Simulation summary

DD-r²SCANH predicts that CsCrS2O8 [#147] has a total magnetic moment per atom of 0.25 μ_B/atom. When CsCrS2O8 (P-3) is measured, the saturation moment per atom is 0.25 μB (powder, 1.8 K, magnetisation against field). DFT-PBEsol predicts that CsScS2 [#194] has a mean atomic volume of 24.8 Å3/atom. DFT-HSE06 gives SrPb2SnTe3S [#6] (uniaxial strain ∥ [100]: +1%) a calculated E_g^dir of 1.321 eV, a direction-averaged hole mass m_h (harmonic mean) of 0.154 m_0, an E_strained − E_unstrained of 0.336 meV per atom and an applied uniaxial stress (σ > 0 for tension) of 0.330 GPa. DFT (LDA) predicts that Li2ZnGeTe4 [#121] (remark: doubtful: it includes the strain energy of another functional's geometry) has an enthalpy of formation of -0.44 eV atom⁻¹. DFT-HSE06 gives Zn5SnS5Se [Pm] a calculated energy gap of 1.81 eV. DFT (LDA) predicts that Na3Sr3Sb2Bi [#189] has an enthalpy of formation of -0.86 eV atom⁻¹. MACE-MPA-0 (machine-learned potential) predicts that MgSnP2O8 [#12] ((010) biaxial strain, ε = +0.5%) has an E_strained − E_unstrained of 0.244 meV per atom and an average in-plane stress (σ_xx + σ_yy)/2 (tensile > 0) of 0.644 GPa. rev-vdW-DF2 gives HfMoS3Te [#156] (lattice fixed to that of HfZrS3Te) (remark: doubtful: the average over energy may be far from the value at the Fermi level itself, and can even change the other way) a DOS within ~0.2 eV of E_F of 0.556 states/eV per atom.